Simulation summary

α-Bi$_{2}$SeO$_{5}$ | HSE06+D3(BJ) | computed smallest direct gap 4.116 eV
2H-ZnS, (10$\bar{1}$0) biaxial strain, ε = -1% | DFT (PBEsol) | ΔE vs. the undeformed cell 1.856 meV per atom | average in-plane normal stress (+ tensile, − compressive) -1.408 GPa
trigonal Hg$_{2}$Zn$_{2}$SeTe$_{3}$ (P3m1), under biaxial strain of -2.4% in the (10$\bar{1}$0) plane, other dimensions fixed | HISS | computed smallest direct gap 0.696 eV | ΔE vs. the undeformed cell 13.78 meV per atom | average in-plane normal stress (+ tensile, − compressive) -3.196 GPa
orthorhombic CuLaCa (Cmcm) | MACE-MPA-0 (machine-learned potential) | V/N 31.2 Å³/atom
tetragonal CuMo$_{2}$ (I4/mmm) | DFT (LDA) | heat of formation 0.29 eV/atom
hexagonal InLaS$_{2}$ (P6$_{3}$/mmc) | mBEEF | effective mass of electrons 0.74 m₀
orthorhombic As$_{2}$O$_{3}$ (Pnma) | PBEsol+D3(BJ) | computed smallest direct gap 2.176 eV [measured: As2O3 (monoclinic, P21/c): band gap 4.0 eV]
rhombohedral Ga$_{4}$ZnCdO$_{8}$ (R3m) | DFT (PBEsol) | Hill-averaged shear modulus G$_{H}$ 57.50 GPa | aggregate Young's modulus Y (VRH) 155.6 GPa | single-crystal elastic constant C11 273.5 GPa | single-crystal elastic constant C12 132.9 GPa | single-crystal elastic constant C13 123.3 GPa
trigonal GaSbTeO$_{6}$ (P312) | MACE-MPA-0 (machine-learned potential) (remark: without LO-TO splitting) | highest phonon wavenumber at q = 0 (without LO–TO splitting) 596 cm-1
cubic Pt$_{3}$V (Pm$\bar{3}$m), +2% uniaxial deformation along [111], cell otherwise fixed | MN15-L (remark: doubtful) | magnetic moment per atom 0.36 μ_B/atom [measured: unstrained Pt3V (Pm-3m): saturation moment per atom 0.025 μB (4.2 K, high-field magnetization to 150 kOe)]
ZrPdGa (P-6m2), on the lattice of NbPdGa | WC (remark: doubtful) | density of electronic states g(E) within roughly 0.2 eV on either side of the Fermi level 0.480 states/eV per atom
rhombohedral Zn$_{3}$Hg$_{4}$Se$_{2}$Te$_{5}$ (R3m), (11$\bar{2}$0) biaxial strain, ε = +0.8% | DFT (PBEsol) | V/N 30.2 Å³/atom
tetragonal GaCd$_{2}$KSe$_{4}$ (I$\bar{4}$) | DFT (PBEsol) | computed E$_{g}$ 0.62 eV
orthorhombic TiSe$_{2}$ (Pbcn), (001) biaxial strain, ε = -0.8% | rMS-RPBEl | ΔE vs. the undeformed cell 1.223 meV per atom | average in-plane normal stress (+ tensile, − compressive) -0.867 GPa
rhombohedral GaSc$_{3}$AlN$_{5}$ (R3m) | PET-OMat-S (machine-learned potential) | minimum optical phonon frequency ω$_{min}$ at the Γ point (imaginary modes negative) 83.81 cm-1 | average κ$_{L}$ at 300 K 4.867 W/(m·K) | in-plane (⊥ c) lattice thermal conductivity at 300 K 5.801 W/(m·K) | lattice contribution to the c-axis thermal conductivity at 300 K 2.998 W/(m·K) | isotropic average of the lattice thermal conductivity tensor at 300 K in the absence of isotopic disorder 4.872 W/(m·K)
orthorhombic AlInSc$_{4}$N$_{6}$ (Amm2) | WC | computed smallest direct gap 0.712 eV
orthorhombic Re$_{2}$TiV$_{9}$ (Cmmm) | DFT (r2SCAN) | bulk elastic modulus 217 GPa
trigonal PbSnSi (P3m1) | optB88-vdW | heat of formation 0.28 eV/atom
hexagonal BiNiY (P6$_{3}$/mmc) | hybrid DFT (HSE06) | heat of formation -0.71 eV/atom
tetragonal Cu$_{3}$WTi$_{4}$ (P4/mmm) | EAM (force field) | V/N 15.3 Å³/atom
ScCu4Ga (Cmmm) | DFT (r2SCAN) | electrical resistivity at 300 K 13.7 μΩ·cm
cubic IrLi$_{2}$Sb (F$\bar{4}$3m) | hybrid DFT (HSE06) | computed E$_{g}$ 0.00 eV
monoclinic AlGaLa (C2/m) | DFT (PBEsol) | heat of formation -0.58 eV/atom
Co2CuIn (P4/mmm) | DFT (r2SCAN) | a-axis length 3.661 angstrom | cell parameter along the c axis 4.045 angstrom | ρ$_{calc}$ 9.074 g/cm3 | mean nearest-neighbor separation 2.589 angstrom | avg. distance from Co to its 12 NNs 2.681 angstrom